## ordered Rb0.5Na0.5Mg0.25Zn0.75As (#42), P = 4.5 GPa
DSH results
computed smallest valence-to-conduction band gap at the same k-point: 1.571 eV

## LaInCu2O4 (#164), same cell size and shape as LaYCu2O4
GW (G0W0 from r2SCAN) results
computed smallest valence-to-conduction band gap at the same k-point: 1.428 eV

## Ca2OTe (#129)
DD-RSH-CAM+SOC results
computed smallest valence-to-conduction band gap at the same k-point: 3.139 eV

## ordered In0.5Ga0.5N (#166), same cell size and shape as ScGaN2
HSE results
computed smallest valence-to-conduction band gap at the same k-point: 2.202 eV
experiment: In0.5Ga0.5N (alloy, wurtzite, P63mc): band gap = 1.75 eV (film, 295 K, optical absorption)

## CsSnH (#40), +0.75% [010]/[100] shear strain
HSE results
computed smallest valence-to-conduction band gap at the same k-point: 1.130 eV
strain energy per atom: 0.014 meV atom⁻¹
shear stress σ_s: 0.020 GPa

## AgCuAl2Te4 (#121)
GGA-PBEsol results
computed smallest valence-to-conduction band gap at the same k-point: 0.588 eV

## rhombohedral BaTiO3, +1.6% (11-20) biaxial strain, out-of-plane dimension fixed
r²SCAN results
computed smallest valence-to-conduction band gap at the same k-point: 3.486 eV
experiment: unstrained BaTiO3 (tetragonal, P4mm): smallest direct gap = 3.05 eV (single crystal, 298 K, from k^2 extrapolation, optical absorption edge)

## ordered K0.25Rb0.75AgSe (#107), +5.4% [001]/[110] shear strain
r²SCAN results
computed smallest valence-to-conduction band gap at the same k-point: 0.960 eV

## LaOBr (#129), P = 0.5 GPa
HSE results
computed smallest valence-to-conduction band gap at the same k-point: 5.353 eV
experiment: LaOBr (P4/nmm) at ambient pressure: band gap = 5.35 eV (powder, diffuse reflectance)

## Ruddlesden-Popper Ba2SnO4 (I4/mmm), +1.5% uniaxial strain along [100]
evGW0@r2SCAN results
computed smallest valence-to-conduction band gap at the same k-point: 5.106 eV

## AgLi2LaP2 (#164), same cell size and shape as NaLi2LaP2
GGA-PBEsol results
computed smallest valence-to-conduction band gap at the same k-point: 0.439 eV

## GaAlB2N4 (Amm2), -2.25% biaxial strain in the (001) plane
SCAN results
computed smallest valence-to-conduction band gap at the same k-point: 3.904 eV

## ordered AlSb0.25As0.75 (#4)
HISS results
computed smallest valence-to-conduction band gap at the same k-point: 1.004 eV

## ZnN6 (#5), biaxially strained by -1.6% in the (001) plane
HSE results
computed smallest valence-to-conduction band gap at the same k-point: 4.877 eV

## Pb3CdSnS5 (R3m), +1% uniaxial strain along [0001], other dimensions held
HSE results
computed smallest valence-to-conduction band gap at the same k-point: 0.823 eV
strain energy per atom: 0.698 meV atom⁻¹
uniaxial stress (tension positive): 0.907 GPa

## BeZn2CdSeTe3 (Pm), at 8 GPa
HSE12 results
computed smallest valence-to-conduction band gap at the same k-point: 2.317 eV

## chalcostibite CuSbS2, -1.6% uniaxial strain parallel to [010]
HSE results
computed smallest valence-to-conduction band gap at the same k-point: 1.844 eV
strain energy per atom: 1.446 meV atom⁻¹
uniaxial stress (tension positive): -1.386 GPa
experiment: unstrained CuSbS2 (orthorhombic chalcostibite, Pnma): smallest direct gap = 1.41 eV (powder, UV-VIS-NIR diffuse reflectance)

## AgLiZnTe2 (#156), same cell size and shape as NaLiZnTe2
mBJ+SOC results
computed smallest valence-to-conduction band gap at the same k-point: 1.296 eV

## LaTe2 (#12)
RS-DDH results
computed smallest valence-to-conduction band gap at the same k-point: 1.335 eV

## HgCdS2 (Cm)
r2SCAN0 results
computed smallest valence-to-conduction band gap at the same k-point: 2.066 eV

## Ba2CaWO6 (C2/m), +1% uniaxial strain along [001]
LDA results
computed smallest valence-to-conduction band gap at the same k-point: 2.846 eV
experiment: unstrained Ba2CaWO6 (I4/m): band gap = 3.6 eV (powder, diffuse reflectance)

## CaZn4Se4Te (Imm2), +4.5% shear strain between [100] and [010]
DD-r2SCANH+SOC results
computed smallest valence-to-conduction band gap at the same k-point: 2.243 eV

## BaB2SiS6 (#1)
GW (G0W0 from HSE06) results
computed smallest valence-to-conduction band gap at the same k-point: 4.512 eV

## CdBe4S2Se3 (#44), +3% uniaxial strain parallel to [010]
HSE results
computed smallest valence-to-conduction band gap at the same k-point: 3.071 eV

## Sr2HfSnO6 (#12)
DD-r2SCANH results
computed smallest valence-to-conduction band gap at the same k-point: 7.251 eV

## Na2PbBr4 (#65)
HSE results
computed smallest valence-to-conduction band gap at the same k-point: 4.276 eV

## ordered SnPtS3.5Te0.5 (#8), +5.4% [001]/[010] shear strain
HSEsol results
computed smallest valence-to-conduction band gap at the same k-point: 1.319 eV

## Sr3SeTe2 (#164)
HSE results
computed smallest valence-to-conduction band gap at the same k-point: 3.157 eV

## beta-As2Te3 (R-3m), +1.6% biaxial strain in the (0001) plane, other dimensions held
HISS results
computed smallest valence-to-conduction band gap at the same k-point: 0.596 eV
experiment: unstrained As2Te3 (monoclinic, C2/m): band gap = 1.0 eV (0 K)

## AlB2N3 (#8), P = 7.5 GPa
RS-DDH results
computed smallest valence-to-conduction band gap at the same k-point: 4.951 eV

## ordered InSe0.75S0.25 (#160), P = 1 GPa
HSE06+D3(BJ) results
computed smallest valence-to-conduction band gap at the same k-point: 1.278 eV

## AlB3N4 (#215), -1% uniaxial strain parallel to [110]
DD-RSH-CAM results
computed smallest valence-to-conduction band gap at the same k-point: 5.733 eV